{"formula": "KCo4O5", "sg": "C2/m", "xc": "r2SCAN+U", "largest atomic moment [μB]": 2.89, "magnetisation [T]": 0.11, "lead of parallel spins over the best other order [meV per magnetic atom]": -67.4}
{"formula": "GaFe3", "sg": "Pm-3n", "xc": "DFT-PBE", "largest atomic moment [μB]": 2.30, "magnetisation [T]": 1.60, "size of the spin polarisation at Fermi level [%]": 10, "lead of parallel spins over the best other order [meV per magnetic atom]": 128, "measured": "GaFe3 (Fm-3m): ordered moment = 2.5 μB (for Fe)"}
{"formula": "Ba4Rb2Si2O9", "sg": "C2/m", "xc": "DFT (r2SCAN)", "net moment [μB/atom]": 0.00}
{"formula": "Hg2SO4", "sg": "P2/c", "xc": "hybrid DFT (HSE06)", "volume [Å³/atom]": 17.7, "measured": "volume = 16.59 Å³/atom (295 K, diffraction)"}
{"formula": "MnK2S2", "sg": "Ibam", "xc": "hybrid DFT (HSE06)", "calculated least direct gap [eV]": 3.78}
{"formula": "HeSiO2", "sg": "I-42d", "xc": "PBE0", "calculated band gap [eV]": 9.58}
{"formula": "cubic antiperovskite Ca3SiO", "xc": "DFT (r2SCAN)", "density [g/cm³]": 2.64, "cohesive energy [eV/atom]": 4.39}
{"formula": "VMnK2F6", "sg": "Fm-3m", "xc": "DFT (r2SCAN)", "density [g/cm³]": 3.47, "energy above competing phases [meV/atom]": 2, "cohesive energy [eV/atom]": 4.53}
{"formula": "β-Rh2As", "case": "compare: structure", "xc": "DFT-PBEsol", "volume in PBEsol [Å³ per atom]": 14.04, "formation energy in PBEsol [eV per atom]": -0.402}
{"formula": "MnCs2F4", "sg": "I4/mmm", "xc": "r2SCAN+U fit to orders", "magnon bandwidth by the fit to orders [meV]": 7, "Curie-Weiss temperature by the fit to orders [K]": -69, "magnon speed by the fit to orders [km/s]": 3.2, "mean-field Néel temperature by the fit to orders [K]": 67}
{"formula": "SiONH", "sg": "P3_2", "xc": "hybrid DFT (HSE06)", "calculated least direct gap [eV]": 6.81, "density [g/cm³]": 2.33, "energy above competing phases [meV/atom]": 20}
{"formula": "Zn4CsAs3", "sg": "P4/mmm", "xc": "hybrid DFT (HSE06)", "volume [Å³/atom]": 23.8, "measured": "volume = 23.08 Å³/atom (200 K, diffraction)"}
{"formula": "NiLiNaP2", "sg": "Cmcm", "xc": "DFT (r2SCAN)", "calculated band gap [eV]": 0.00}
{"formula": "CsC8P", "sg": "Pnma", "xc": "r2SCAN+rVV10", "density [g/cm³]": 2.90, "energy above competing phases [meV/atom]": 91, "cohesive energy [eV/atom]": 6.64}
{"formula": "CuOHF", "sg": "Pna2_1", "xc": "DFT (r2SCAN)", "calculated least direct gap [eV]": 1.12}
{"formula": "K2OsO2(OH)4", "sg": "I4/m", "xc": "r2SCAN+rVV10", "density [g/cm³]": 4.32, "cohesive energy [eV/atom]": 4.23}
{"formula": "TaNBr2", "sg": "P2_1/m", "xc": "hybrid DFT (HSE06)", "energy of formation [eV/atom]": -1.08}
{"formula": "UFe2O6", "sg": "P4_2/mnm", "xc": "DFT (r2SCAN)", "largest atomic moment [μB]": 3.83, "magnetisation [T]": 0.00, "lead of parallel spins over the best other order [meV per magnetic atom]": -183}
{"formula": "Sn3Na2Br8", "sg": "C2/m", "xc": "r2SCAN with spin-orbit coupling", "spin splitting at the valence edge in r2SCAN [meV]": 0.000, "Rashba coefficient of the valence edge in r2SCAN [eV Å]": 0.00, "split-off energy of the conduction edge in r2SCAN [eV]": 0.477, "spin splitting at the conduction edge in r2SCAN [meV]": 0.000, "Rashba coefficient of the conduction edge in r2SCAN [eV Å]": 0.00}
{"formula": "Be2Cs4TeS3", "sg": "Pmc2_1", "xc": "HSEsol", "calculated least direct gap [eV]": 3.17, "calculated band gap with spin-orbit coupling [eV]": 3.08, "density [g/cm³]": 4.11, "energy above competing phases [meV/atom]": 54}
{"formula": "Zr2V3Fe", "sg": "R-3m", "xc": "DFT-PBE", "net moment [μB/atom]": 0.00}
{"formula": "MoSeBr", "sg": "F-43m", "xc": "HSE06+D3", "volume [Å³/atom]": 20.7}
{"formula": "IrCuCs2Br6", "sg": "Fm-3m", "xc": "r2SCAN+rVV10", "calculated band gap [eV]": 0.38}
{"formula": "RuYBa2O6", "sg": "Fm-3m", "xc": "r2SCAN+rVV10", "spin polarisation of a current along its best direction [%]": 0.0, "largest altermagnetic splitting [eV]": 0.00, "mean altermagnetic splitting [eV]": 0.000}